## (11-20)-oriented AlB2-type zirconium diboride surface, 4.7 Å slab
RPBE results
calculated band gap: 0.00 eV

## PdAl intermetallic (space group #198)
RPBE results
calculated band gap: 0.00 eV

## ordered Hf0.5Zr0.5O2 (space group #88)
HSE06@PBE results
calculated band gap: 6.28 eV

## (110)-oriented zinc blende gallium antimonide surface, 4.3 Å slab
HSE06@PBE results
calculated band gap: 1.46 eV
measured: bulk GaSb (sphalerite, F-43m): band gap = 0.72 eV (at Γ)

## rhombohedral germanium monoselenide (space group #160), sheet, 2 ML
HSE06@PBE results
calculated band gap: 1.54 eV
measured: GeSe (Pnma): band gap = 1.26 eV (nanostructure, 4 layers, diffuse reflectance)

## CuPt-ordered Ga0.5Al0.5As
HSE06@PBE results
calculated band gap: 1.57 eV

## wurtzite gallium(III) nitride
PBE0@PBE results
calculated band gap: 3.55 eV
measured: band gap = 3.4 eV (wurtzite, optical)

## rubidium hexabromotellurate (space group #225)
DFT (r2SCAN) results
calculated band gap: 2.14 eV
measured: band gap = 2.19 eV (experimental optical value tabulated in a review)